We ran AFQMC on the volume (with the RPA's size correction) on BaAgAs [P6_3/mmc] and found that its bulk modulus by AFQMC is 54 GPa, its volume by AFQMC is 27.22 Å³ per atom and its correction by AFQMC to the volume is -0.3 %. Measurements on it find a volume of 27.32 Å³/atom (diffraction).

When antiperovskite Ca3SnO [Pm-3m] is calculated with AFQMC on the volume (with the RPA's size correction and r2SCAN's curve), the bulk modulus by AFQMC is 59 GPa and the volume by AFQMC is 22.35 Å³ per atom. Measurements on it find a volume of 22.59 Å³/atom (diffraction).

When K5AgO2S [P4/mmm] is calculated with AFQMC on the volume (with the RPA's size correction), the bulk modulus by AFQMC is 27 GPa, the volume by AFQMC is 27.40 Å³ per atom and the correction by AFQMC to the volume is 1.4 %.

When BiGa2OF7 [Imm2] is calculated with AFQMC on the volume (with the RPA's size correction), the bulk modulus by AFQMC is 64 GPa, the volume by AFQMC is 14.18 Å³ per atom and the correction by AFQMC to the volume is 0.1 %.

When Ca2PN3 [Cmce] is calculated with AFQMC on the volume (with the RPA's size correction), the bulk modulus by AFQMC is 129 GPa, the volume by AFQMC is 12.54 Å³ per atom and the correction by AFQMC to the volume is 0.1 %.

We ran AFQMC on the volume (with the RPA's size correction) on β-GeTe and found that its bulk modulus by AFQMC is 53 GPa, its volume by AFQMC is 26.91 Å³ per atom and its correction by AFQMC to the volume is 2.5 %. As measured, GeTe (Fm-3m) has a volume of 27.27 Å³/atom (diffraction). As measured, GeTe (rhombohedral, R3m) has a bulk modulus of 38.7 GPa (ceramic, 300 K, derived from ultrasonic sound velocities).

We ran AFQMC on the volume (with the RPA's size correction and r2SCAN+rVV10's curve) on Fr2Te [P63/mmc] and found that its bulk modulus by AFQMC is 14 GPa and its volume by AFQMC is 49.28 Å³ per atom.

We ran AFQMC on the volume (with the RPA's size correction and r2SCAN's curve) on Ba3CaO4 [Amm2] and found that its bulk modulus by AFQMC is 72 GPa and its volume by AFQMC is 20.00 Å³ per atom.

When chalcopyrite CdGeAs2 is calculated with AFQMC on the volume (with the RPA's size correction), the bulk modulus by AFQMC is 68 GPa, the volume by AFQMC is 24.89 Å³ per atom and the correction by AFQMC to the volume is -0.1 %. Experimentally, it has a bulk modulus of 69.9 GPa (from the measured elastic constants of Hailing et al. 1982).

When TiGeO4 [P21/c] is calculated with AFQMC on the volume (with the RPA's size correction), the bulk modulus by AFQMC is 239 GPa, the volume by AFQMC is 9.85 Å³ per atom and the correction by AFQMC to the volume is -0.1 %.

We ran AFQMC on the volume (with the RPA's size correction) on RbRaAs [P6_3/mmc] and found that its bulk modulus by AFQMC is 26 GPa, its volume by AFQMC is 36.46 Å³ per atom and its correction by AFQMC to the volume is -2.1 %.

We ran AFQMC on the volume (with the RPA's size correction) on BiOF [Pbcm] and found that its bulk modulus by AFQMC is 75 GPa, its volume by AFQMC is 14.51 Å³ per atom and its correction by AFQMC to the volume is -1.6 %. Experimentally, BiOF (P4/nmm) has a volume of 14.57 Å³/atom (diffraction).

We ran AFQMC on the volume (with the RPA's size correction) on BiScO4 [P2/c] and found that its bulk modulus by AFQMC is 151 GPa, its volume by AFQMC is 12.38 Å³ per atom and its correction by AFQMC to the volume is -1.9 %.